{"compound": "Cd4As2I3", "space_group": "Pa-3", "method": "r2SCAN0", "E_f [eV/atom]": -0.55}
{"compound": "BaAl4Se7", "space_group": "Pc", "method": "rev-vdW-DF2", "E_f [eV/atom]": -1.13}
{"compound": "Th3Si2", "space_group": "P4/mbm", "method": "PET-OMat (a learned potential that was trained on PBE), at its own relaxed structure and not DFT's", "E_f [eV/atom]": -0.65, "measured": "formation enthalpy -284.9 kJ/mol (tetragonal, 298 K)"}
{"compound": "marcasite-type RuP2", "space_group": "Pnnm", "method": "MS2", "E_f [eV/atom]": -0.61}
{"compound": "monoclinic Cu2GeS3", "space_group": "Cc", "method": "vdW-DF3-opt2", "E_f [eV/atom]": -0.37, "measured": "formation enthalpy -213.7 kJ/mol (298 K, EMF)"}
{"compound": "IrGe", "space_group": "Pnma", "method": "revPBE", "E_f [eV/atom]": -0.29, "measured": "formation enthalpy -66.21 kJ/mol, or -0.3431 eV/atom (direct synthesis calorimetry)"}
{"compound": "AuI", "space_group": "P42/ncm", "system": "structure from r2SCAN with the rVV10 vdW correction", "method": "RPA", "E_f [eV/atom]": -0.04, "measured": "formation enthalpy 0 eV/atom (powder, 298.15 K, evaluated thermochemical table)"}
{"compound": "tetragonal MgF2", "method": "B3LYP", "E_f [eV/atom]": -3.89, "measured": "formation enthalpy -264 kcal/mol (298 K)"}
{"compound": "SrB6", "space_group": "Pm-3m", "method": "r2SCAN+rVV10", "E_f [eV/atom]": -0.53, "measured": "formation enthalpy -50.4 kcal/mol (298 K)"}
{"compound": "half-Heusler LiCdP", "space_group": "F-43m", "method": "r2SCAN+rVV10", "E_f [eV/atom]": -0.56}
{"compound": "CsBa2SnS4Cl", "space_group": "P21/c", "method": "r2SCANh", "E_f [eV/atom]": -1.86}
{"compound": "scheelite-type BaWO4", "space_group": "I41/a", "method": "PBE", "E_f [eV/atom]": -2.68, "measured": "formation enthalpy -402 kcal/mol (298 K)"}
{"compound": "CeIn3", "space_group": "Pm-3m", "method": "SCAN", "E_f [eV/atom]": -0.58, "measured": "formation enthalpy -47.88 kcal/mol (AuCu3 type, 298 K, DTA)"}
{"compound": "cubic Laves phase LuAl2", "space_group": "Fd-3m", "system": "single point on the r2SCAN geometry", "method": "RPA", "E_f [eV/atom]": -0.48}
{"compound": "Nd3Ga3Ge2O10S3", "space_group": "P-62c", "method": "HSE06+D3", "E_f [eV/atom]": -2.31}
{"compound": "CuP2", "space_group": "P21/c", "method": "LDA", "E_f [eV/atom]": -0.17, "measured": "formation enthalpy -121 kJ/mol (298 K)"}
{"compound": "rock-salt HfN", "space_group": "Fm-3m", "method": "optB86b-vdW", "E_f [eV/atom]": -1.91, "measured": "formation enthalpy -1.936 eV/atom (298.15 K)"}
{"compound": "Ti2Ga", "space_group": "P63/mmc", "method": "LAK", "E_f [eV/atom]": -0.44, "measured": "formation enthalpy -117 kJ/mol (give or take 0.015, by high-temperature direct synthesis calorimetry)"}
{"compound": "CoPS3", "space_group": "C2/m", "method": "r2SCAN+rVV10", "E_f [eV/atom]": -0.37}
{"compound": "Na3Li(SO4)2·6H2O", "space_group": "R3c", "method": "SCAN", "E_f [eV/atom]": -1.49}
{"compound": "CeCo3B2", "space_group": "P6/mmm", "method": "LDA", "E_f [eV/atom]": -0.57}
{"compound": "tetragonal BaMoO4", "method": "revPBE+D3", "E_f [eV/atom]": -2.50, "measured": "formation enthalpy -1550 kJ/mol, or -2.67 eV/atom (scheelite, tetragonal, powder, 298.15 K, solution calorimetry)"}
{"compound": "LBO (LiB3O5)", "method": "PBEsol", "E_f [eV/atom]": -2.48, "measured": "formation enthalpy -1113.7 kcal/mol for Li2B6O10, or -2.683 eV/atom (polycrystal, 298 K, solution calorimetry)"}
{"compound": "α-MoSi2", "space_group": "I4/mmm", "method": "SCAN", "E_f [eV/atom]": -0.46, "measured": "formation enthalpy -131.9 kJ/mol (tetragonal)"}